First-principles data

We ran HSE06 hybrid DFT on Zr3SnTe8 in P6_3mc and found that its near-Fermi-level density of states (DOS, window half-width ≈ 0.4 eV) is 0.246 states/eV per atom.
When a Se substitutional on P (next to 1 Al and 3 Ga) in ordered Ga0.8Al0.2P0.4Sb0.6 in Cm (sublattice concentration 1/6) is calculated with GGA-PBEsol, the calculated E_LUMO − E_HOMO is 0.000 eV.
When a (100)-oriented surface of BaIr2GaSn in P4/nmm (t_film = 4.4 Å) is calculated with r2SCAN+SOC (remark: doubtful), the near-Fermi-level density of states (DOS, window half-width ≈ 0.2 eV) is 0.453 states/eV per atom.
When a (001)-oriented surface of Pd5AuIn6 in P2/m (t_film = 14.0 Å) is calculated with r2SCAN meta-GGA, the near-Fermi-level density of states (DOS, window half-width ≈ 0.2 eV) is 0.327 states/eV per atom.
We ran r2SCAN meta-GGA on a (010)-oriented surface of ordered In0.8Ga0.2P0.8Sb0.2 in Imm2 (t_film = 8.4 Å) and found that its valence band maximum below the vacuum level is 4.8 eV.
When a neutral Ni-on-Co antisite (next to 5 Co, 3 Ge, 3 Ni and 2 Si) in Co3NiSiGe in Pmn21 (24-atom cell) is calculated with r2SCAN+rVV10, the near-Fermi-level density of states (DOS, window half-width ≈ 0.4 eV) is 0.532 states/eV per atom, the degree of spin polarisation around EF is -28.70 %, the cell spin magnetic moment is 10.26 μB and the maximum atom-resolved spin moment is 1.187 μB.
When a Cd substitutional on Sb in a sheet of Cu2Sb2S5 (sublattice concentration 1/8) is calculated with DFT-LDA (remark: doubtful), the WF is 5.9 eV.
When a Bi substitutional on Se (site 2 of 3) in alpha-As2Se3 (sublattice concentration 1/24) is calculated with HSE06+D3(BJ) (remark: doubtful: it includes the strain energy of another functional's geometry), the substitution energy E_sub is 1.2 eV.
We ran DFT-LDA on a sheet of 1T-TiTe2 in P-3m1 (1 layer) (remark: doubtful) and found that its WF is 5.1 eV. In the lab, TiTe2 (1T-CdI2 type, P-3m1) shows a work function of 5.5 eV ((001) face, very-low-energy electron diffraction).
We ran r2SCAN meta-GGA on a (010)-oriented surface of VNb2TaO8 in Imm2 (t_film = 10.2 Å) (remark: not the ground state) and found that its magnetic moment per atom is 0.2 μ_B/atom.
When a (100)-oriented surface of Ru2CoNiAl4 in I4/mmm (t_film = 6.2 Å) is calculated with r2SCAN meta-GGA, the specific surface energy is 2.2 J/m².
When ordered Mo0.75W0.25SeS in Cm is calculated with GW (G0W0 from r2SCAN), the calculated band gap is 1.3 eV.
When a neutral Ga antisite on the Al site (site 2 of 3) in GaAl5Sb6 in R3 (calculated in a cell of 48 atoms) is calculated with DD-r2SCANH, the calculated widest DOS gap near the Fermi level EF is 1.423 eV and the calculated E_LUMO − E_HOMO is 1.423 eV.
When Cd3Al2GaAs3Se3 in Cm is calculated with PET-OMat-S (machine-learned potential), the formation energy is -0.5 eV atom⁻¹.
We ran BEEF-vdW on Ni substituting for Pt in Sc4RhPt2Pd in R-3m (1 in 8) and found that its near-Fermi-level density of states (DOS, window half-width ≈ 0.4 eV) is 0.664 states/eV per atom.
We ran PET-MAD-S 1.6+D3(BJ) (machine-learned potential) on InAt3 in C2/m and found that its formation energy is -0.6 eV atom⁻¹.
We ran r2SCAN meta-GGA on a Mn substitutional on Co (site 4 of 4) in FeCo11 in C2 (sublattice concentration 1/33) and found that its near-Fermi-level density of states (DOS, window half-width ≈ 0.4 eV) is 0.879 states/eV per atom, its degree of spin polarisation around EF is -69.57 %, its cell spin magnetic moment is 66.41 μB and its maximum atom-resolved spin moment is 3.346 μB.
We ran r2SCAN meta-GGA on In substituting for Au in Nb3AuN in R-3m (1 in 7) and found that its substitution energy E_sub is 0.5 eV.
When a Te substitutional on S in HfZrCS in P-3m1 (sublattice concentration 1/8) is calculated with SG4, the near-Fermi-level density of states (DOS, window half-width ≈ 0.4 eV) is 0.220 states/eV per atom.
We ran SevenNet-l3i5 (machine-learned potential) on a (100)-oriented surface of SrIrNiSb2 in P4/nmm (t_film = 13.6 Å) and found that its specific surface energy is 0.5 J/m².
When La2RuIr3 in P6_3/mmc is calculated with GGA-PBEsol, the mean atomic volume is 18 Å^3/atom.
We ran OFR2 on La2ZnSi in P2_1/m and found that its calculated band gap is 0.0 eV.
When Au3In2Bi2 in C2/m is calculated with GGA-PBEsol, the minimum optical phonon frequency ω_min at the Γ point (imaginary modes negative) is 14.35 cm-1.
When the (110) surface of NaAlF4 in Cmcm (10.6 Å film) is calculated with vdW-DF-cx, the CBM depth below vacuum is 1.7 eV.